Computed values

Crystal & Symmetry & Case & Theory & Result & experiment \\
\hline
tetragonal Ba2LuWO6 (barium lutetium tungsten oxide) & P4/mmm, #123 & P4/mmm ordering, 33% unlike pairs & MS0 & density of electronic states g(E) within roughly 0.4 eV on either side of the Fermi level 0.269 states/eV per atom & - \\
monoclinic HfZr2VTe8 (hafnium zirconium vanadium telluride) & P2/m, #10 & - & rVV10 & magnetic moment per atom 0.12 μB/atom & - \\
tetragonal LiMnAs (lithium manganese arsenide) & P4/nmm, #129 & - & PET-OMat-S (machine-learned potential) & mean atomic volume 15.7 A^3/atom & volume 18.72 Å³/atom (diffraction) \\
tetragonal Ca2VO4 (calcium vanadium oxide) & I4/mmm, #139 & - & DFT-r2SCAN & mean atomic volume 11.9 A^3/atom & - \\